DFT results

Within PBE, a (110)-oriented ordered Sr0.5Ca0.5 surface (P4/mmm) (8.6 Å slab) is found to have a work function φ of 2.5 eV.

A 2D form of Mo2S2SeTe (Pm) (1L nanosheet) was studied in SevenNet-0+D3(BJ) (machine-learned potential), where its E_f equals -0.7 eV atom⁻¹.

A sheet of HfSnS4 (C2/m) (1 layer) was studied in LDA, where its electron affinity χ equals 6.6 eV.

Within PBE, the (010) surface of CoNiGeSi (Pmn21) (15.8 Å film) is found to have a computed band gap Eg of 0.0 eV.

TeSe3 (P3121) was studied in PBE+D3 (remark: doubtful: it includes the strain energy of another functional's geometry), where its E_f equals 0.0 eV atom⁻¹.

Within WC, CdI2-type PdTe2 is found to have a DOS within ~0.2 eV of EF of 0.501 states/eV per atom.

Within LDA, a neutral Cr vacancy in O3-NaCrO2 (R-3m) (28-atom cell, from the pure elements) (remark: not the ground state; doubtful: it includes the strain energy of another functional's geometry) is found to have a defect formation energy of 2.9 eV.

Within PET-OMAD-S (machine-learned potential), CaCu5-type SrCu5 is found to have a mean atomic volume of 15 Å³ per atom. In experiments on it, the volume is 16.21 Å³/atom (diffraction).